Simulation summary

WC gives FePd5 (P-62m, No. 189) a calculated energy band gap of 0.00 eV.

HSE06 predicts that Hg5S4Te (I-4m2) (on the lattice of Cd5S4Te) has a calculated energy band gap of 0.00 eV.

HSE06 predicts that YSc4GaN6 (P-3m1, No. 164) has a calculated energy band gap of 1.20 eV.

HSE06 predicts that Ti2PdAl3 (R-3m, No. 166) has a calculated energy band gap of 0.00 eV.

HSE06 predicts that In4AsBi3 (R3m, No. 160) has a calculated energy band gap of 0.00 eV.

WC predicts that Ta3W4Ti (Pmm2, No. 25) has a calculated energy band gap of 0.00 eV.

SOGGA11 gives Ga2NAs (P3m1) a calculated energy band gap of 0.00 eV.

rSCAN gives TaMo3Se7Te (P3m1, No. 156) (pressure: 4.5 GPa) a calculated energy band gap of 0.00 eV.

HSE06 gives ScYPt2 (Amm2, No. 38) a calculated energy band gap of 0.00 eV.

evGW0@r²SCAN gives LiCdSeI (R3m) a calculated energy band gap of 2.86 eV.

LDA gives YPd2Cd (P6_3/mmc, No. 194) (pressure: 9 GPa) a calculated energy band gap of 0.00 eV.

evGW@r²SCAN gives xenotime YPO4 (I41/amd) a calculated energy band gap of 9.46 eV. Measurements on it find an optical gap of 8.55 eV (powder, 7 K, exciton peak in VUV luminescence excitation spectrum).

rev-vdW-DF2 predicts that GeGaAsSe (P3m1, No. 156) (using the GeGaAsS cell parameters) has a calculated energy band gap of 0.19 eV.

vdW-DF2 gives Zr3C2 (P-3m1, No. 164) ((11-20)-plane biaxial strain: +1.5%) a calculated energy band gap of 0.00 eV.

HISS predicts that CN (Pnnm, No. 58) has a calculated energy band gap of 6.12 eV.

PBEsol+DMFT gives HfTiW6 (Cmmm, No. 65) a calculated energy band gap of 0.00 eV.

HSE06 predicts that Nb5In (P4/mmm) (+2.4% biaxial strain in the (001) plane) has a calculated energy band gap of 0.00 eV.

optB86b-vdW predicts that Ga2Al2PAs3 (Amm2, No. 38) (using the Ga2Al2PSb3 cell parameters) (remark: doubtful: the gap is so narrow that the bands may be crossed or inverted) has a calculated energy band gap of 0.03 eV.

r2SCAN gives Ba3MoO6 (C2/m, No. 12) (+2% biaxial strain in (010), no Poisson relaxation) a calculated energy band gap of 2.31 eV.

MN12-SX gives Li6S2Se (I4/mmm) (+1.5% biaxial strain in the (001) plane, other dimensions held) a calculated energy band gap of 3.97 eV.

DD-PBE0 gives Y2Sc3In2N7 (R3m, No. 160) ((0001)-plane biaxial strain: -1.5%) a calculated energy band gap of 1.32 eV.

WC predicts that ZrOTe (P4/nmm, No. 129) has a calculated energy band gap of 0.60 eV.

M06-HF predicts that MgP4 (P21/c) (at 5 GPa) has a calculated energy band gap of 4.96 eV.

HSE06 predicts that Al3P2Sb (P-4m2) has a calculated energy band gap of 1.24 eV.

HISS gives AgZnAsO4 (I-4) (+1.5% biaxial strain in the (001) plane, other dimensions held) a calculated energy band gap of 3.78 eV.

LDA (VWN) predicts that half-Heusler ZrNiGe has a calculated energy band gap of 0.70 eV.

r2SCAN gives GaAl2As3 (C222, No. 21) (using the GaAl2P3 cell parameters) a calculated energy band gap of 1.59 eV.

r2SCAN predicts that InGa5Sb6 (R3, No. 146) ((0001)-plane biaxial strain: -1%) has a calculated energy band gap of 0.24 eV.

HSE06 predicts that Ge2S3 (R-3) (-2% uniaxial strain along [0001]) has a calculated energy band gap of 0.77 eV.

r²SCAN+D4 gives Bi2Se3 (P-3m1) a calculated energy band gap of 0.79 eV. As measured, Bi2Se3 (phase not stated) has a band gap of 0.3 eV (direct).

HSE06 predicts that TiV6Ga (Amm2, No. 38) (using the TiNb6Ga cell parameters) has a calculated energy band gap of 0.00 eV.

AM05 predicts that Zr3V3SiAs2 (P-62m, No. 189) (using the Zr3Ti3SiAs2 cell parameters) has a calculated energy band gap of 0.00 eV.